DFT results

[HSE] Bi2O2S [Pnnm, #58], +0.5% strain applied along the [001] axis: cell parameter a = 3.909 angstrom, b lattice parameter = 11.91 angstrom, unit-cell parameter c = 3.854 angstrom, density ρ = 8.921 g cm⁻³, ⟨dNN⟩ = 2.349 angstrom, min. S–1NN distance = 2.984 angstrom; vs observed: Bi2O2S (Pnnm): a = 3.874 Å (X-ray diffraction, on the paper's own axes)
[HSE] MnO [Cmc21, #36], (001) in-plane biaxial strain of -2%: cell parameter a = 3.339 angstrom, b lattice parameter = 5.612 angstrom, unit-cell parameter c = 5.526 angstrom, density ρ = 4.551 g cm⁻³, ⟨dNN⟩ = 2.033 angstrom, min. Mn–1NN distance = 2.033 angstrom; vs observed: unstrained MnO (manganosite, Fm-3m): density = 5.36 g/cm³ (specific gravity of mineral)
[r²SCAN] Sc3As2S [Immm], at 15 GPa: cell parameter a = 3.658 angstrom, b lattice parameter = 5.179 angstrom, unit-cell parameter c = 10.97 angstrom, density ρ = 5.061 g cm⁻³, ⟨dNN⟩ = 2.577 angstrom, min. Sc–1NN distance = 2.565 angstrom
[r²SCAN] cubic antiperovskite Sr3SnO: cell parameter a = 5.147 angstrom, density ρ = 4.842 g cm⁻³, ⟨dNN⟩ = 2.787 angstrom; vs observed: a = 5.12 Å (perovskite type, X-ray diffraction), density = 4.78 g/cm³ (perovskite type)
[HSE] Sr2SnO4 [Cmce, #64], (100) in-plane biaxial strain of -1%: cell parameter a = 5.761 angstrom, b lattice parameter = 12.35 angstrom, unit-cell parameter c = 5.757 angstrom, density ρ = 5.804 g cm⁻³, ⟨dNN⟩ = 2.137 angstrom, min. O–1NN distance = 2.037 angstrom
[r²SCAN] In6PSb5 [C222], at 2 GPa: cell parameter a = 6.363 angstrom, b lattice parameter = 19.06 angstrom, unit-cell parameter c = 6.365 angstrom, density ρ = 5.715 g cm⁻³, ⟨dNN⟩ = 2.699 angstrom, min. In–1NN distance = 2.577 angstrom
[r²SCAN] Nb3WO8 [Pm-3m]: cell parameter a = 4.955 angstrom, density ρ = 8.062 g cm⁻³, ⟨dNN⟩ = 2.118 angstrom, min. W–1NN distance = 2.104 angstrom, longest W–X distance (X = first-shell neighbor) = 2.104 angstrom
[r²SCAN] Ag3Al5 [Fmm2, #42]: cell parameter a = 5.775 angstrom, b lattice parameter = 8.027 angstrom, unit-cell parameter c = 11.32 angstrom, density ρ = 5.804 g cm⁻³, ⟨dNN⟩ = 2.783 angstrom